DFT results

lithium metatitanate (Li<sub>2</sub>TiO<sub>3</sub>) (No. 36) by r²SCAN+U -> ΔE<sub>f</sub> -2.80 eV atom⁻¹; vs lab value: Li2TiO3 (C2/c): formation enthalpy = -1670.7 kJ/mol (298.15 K)
strontium calcium titanium oxide SrCaTiO<sub>4</sub> (No. 39) by r²SCAN -> density 4.37 g/cm³, decomposition energy (negative if stable) 49 meV atom⁻¹, E<sub>coh</sub> per atom 6.18 eV atom⁻¹
barium lutetium oxide Ba<sub>3</sub>Lu<sub>2</sub>O<sub>6</sub> (No. 139) by GW (G0W0@r²SCAN) -> theoretical bandgap 4.01 eV
cesium copper sulfide CsCuS (No. 63) by r²SCAN+rVV10 -> decomposition energy (negative if stable) 46 meV atom⁻¹
WB<sub>3</sub>P<sub>5</sub> (No. 186), compare: mixture by RPBE against the same mixture -> energy above the competing-phase mixture (RPBE) 27 meV atom⁻¹
MoBr<sub>2</sub>Cl (No. 36) by r²SCAN+rVV10 -> theoretical direct gap E<sub>g</sub>^dir 2.12 eV
Hf2MnFe2Ga (Cmcm) by r²SCAN -> ΔE<sub>f</sub> -0.32 eV atom⁻¹
intermetallic ErRhSn (No. 189) by r²SCAN (remark: 4f moments left out) -> net magnetization 0.00 μB/atom
lead sulfate (PbSO<sub>4</sub>) (No. 40) by r²SCAN+rVV10 -> volume per atom 13.2 Å³/atom
barium aluminum silicide BaAl<sub>2</sub>Si<sub>2</sub> (No. 164) by r²SCAN -> volume per atom 24.3 Å³/atom; vs lab value: BaAl2Si2 (Pnma): volume = 23.16 Å³/atom (298 K, diffraction)
lithium zinc tin sulfide Li<sub>2</sub>ZnSnS<sub>4</sub> (No. 7) by r²SCAN -> density 3.16 g/cm³, decomposition energy (negative if stable) -18 meV atom⁻¹, E<sub>coh</sub> per atom 3.52 eV atom⁻¹; vs lab value: Li2ZnSnS4 (phase not stated): density = 3.173 g/cm³ (calculated from X-ray cell)
neodymium titanium nitride NdTiN<sub>2</sub> (No. 166) by PBE (remark: 4f moments left out) -> net magnetization 0.00 μB/atom
lanthanum beryllium hydride LaBe<sub>2</sub>H<sub>7</sub> (No. 8) by HSE06 -> theoretical direct gap E<sub>g</sub>^dir 3.47 eV
B2 LuZn by r²SCAN -> net magnetization 0.00 μB/atom
triclinic copper tungstate by r²SCAN+rVV10 -> ΔE<sub>f</sub> -1.83 eV atom⁻¹; vs lab value: formation enthalpy = -1105 kJ/mol, or -1.9088 eV/atom (298 K)
gadolinium magnesium telluride Gd<sub>2</sub>MgTe<sub>4</sub> (No. 227) by r²SCAN -> maximum atomic magnetic moment μ<sub>max</sub> 7.03 Bohr magnetons, spontaneous magnetization 0.00 T, energy gain of the FM state over the most stable alternative spin configuration -1 meV per magnetic atom
BaMn2S2 (I4/mmm) by PBE -> density 5.54 g/cm³, decomposition energy (negative if stable) 242 meV atom⁻¹, E<sub>coh</sub> per atom 4.06 eV atom⁻¹, DOS at the Fermi level 0.41 per eV per atom
CoAlF6 (Fm-3m) by PBE -> G 49 GPa, E-modulus 125 GPa
lithium silver aluminum sulfide LiAgAl<sub>2</sub>S<sub>4</sub> (No. 7) by LAK -> theoretical difference between the direct and fundamental band gaps (LAK) 0.20 eV
SrSiAs<sub>2</sub> (No. 122) by r²SCAN+rVV10 -> ΔE<sub>f</sub> -0.76 eV atom⁻¹
lithium copper titanium oxide LiCu<sub>3</sub>Ti<sub>2</sub>O<sub>6</sub> (No. 12) by r²SCAN -> ΔE<sub>f</sub> -2.16 eV atom⁻¹
NiCo2FeSe8 (P-1) by r²SCAN+rVV10 -> ΔE<sub>f</sub> -0.34 eV atom⁻¹
hafnium nickel beryllium silicide Hf<sub>3</sub>Ni<sub>4</sub>Be<sub>2</sub>Si<sub>2</sub> (No. 71) by r²SCAN -> G 102 GPa, E-modulus 257 GPa
Na2CaPaF9 (P4/mmm) by r²SCAN -> net magnetization 0.00 μB/atom